C₆H₄AgN₅ (P1̄, triclinic), (122) face, top layer AgCN₅H₃, then C₅H, from the bulk band edges | HSE06 | conduction band minimum below the vacuum level 2.59 eV
Nb$_{5}$Se$_{2}$ (001) (No. 139), Se termination above Nb | r2SCAN+rVV10 | change in distance of the outermost Se atoms from the slab midplane on relaxation 0.01 Å
HgIn$_{4}$P$_{4}$S (No. 160), In-site Mg (MgIn), 3a site, fractional coordinates 0, 0, 0.6, growth limit where the defect forms most readily | r2SCAN+rVV10 with HSE06 band edges | defect formation energy ΔH$_{D}$,q (q = +1, E$_{F}$ = E$_{V}$) 2.61 eV | defect formation energy ΔH$_{D}$,q (q = 0, E$_{F}$ = E$_{V}$) 2.15 eV | defect formation energy ΔH$_{D}$,q (q = -1, E$_{F}$ = E$_{V}$) 2.19 eV
LaF3 (P63/mmc), (10-11) surface, ending in F over 2 F, from the bulk band edges | HSE06 | ionization potential 9.67 eV [lab value: LaF3 (P-3c1): ionisation energy 11.7 eV (film, ultraviolet photoemission threshold)]
Hg$_{3}$ZrS$_{2}$Cl$_{6}$ (11$\bar{1}$) (No. 14), Hg termination above Cl, from the bulk band edges | r2SCAN+rVV10 | ionization potential 7.48 eV
Ba$_{3}$Bi$_{4}$O$_{12}$ (No. 229) | r2SCAN | ΔE$_{f}$ -1.74 eV per atom
Sr4CoHfO8 (Cmmm), (010) surface, ending in O over O and 2 Sr, from the bulk band edges | r2SCAN+U | conduction band minimum below the vacuum level 2.43 eV
Y$_{2}$MgHfO$_{6}$ (010) (No. 14), 2 O termination above YO, from the bulk band edges | r2SCAN | ionization potential 6.61 eV
Hf2TiS6 (C2/m), interstitial S, in the growth that favours it most | r2SCAN+rVV10 with HSE06 band edges | defect formation energy ΔH$_{D}$,q (q = +4, E$_{F}$ = E$_{V}$) -2.09 eV | defect formation energy ΔH$_{D}$,q (q = +3, E$_{F}$ = E$_{V}$) -0.89 eV
HfZrO$_{4}$ (No. 7), Hf-site Al (AlHf), long-range-ordered alloy | HSE06 (remark: shallow levels aren't counted) | minimum stable charge -1 e
YAgSe$_{2}$ (001) (No. 19), Se termination above YAg, Se and Se | r2SCAN | change in distance of the outermost Se atoms from the slab midplane on relaxation 0.07 Å
Ga$_{2}$AlN$_{3}$ (No. 44), Ga-site Gd (GdGa) | r2SCAN with HSE06 band edges | zero-phonon line for electron capture in charge state +1 3.50 eV | Franck–Condon relaxation energy on electron trapping by the +1 charge state 0.55 eV | mean phonon energy E$_{ph}$ for capture of an electron by the +1 charge state 61 meV | Huang–Rhys factor S (lower bound, electron capture, q = +1) 9.0 | classical energy barrier to non-radiative electron capture by the defect in charge state +1 3.93 eV | emission peak energy for radiative electron capture in charge state +1 2.95 eV
h-BN, defect pair of antisite N on the B sublattice and a missing B atom (NB–VB) | HSE06 (remark: the host may rearrange around N_B–v_B(-3); N_B–v_B(-3) may not be converged) | ε(−2/−3) − E$_{v}$ 4.84 eV | E$_{c}$ − ε(−2/−3) 0.71 eV
Zn$_{3}$BeSe$_{4}$ (No. 121), Zn-site vanadium, 4d site at (0, 0.5, 0.25) | r2SCAN with HSE06 band edges | emission bandwidth at 300 K for hole capture by a center of charge 0 0.35 eV
TbPdIn (11$\bar{2}$0) (No. 189), 2 Tb termination above In | r2SCAN | electron work function 3.44 eV
La$_{2}$Mo$_{3}$O$_{12}$ (010) (No. 15), 4 O termination above 2 O, from the bulk band edges | r2SCAN | ionization potential 7.71 eV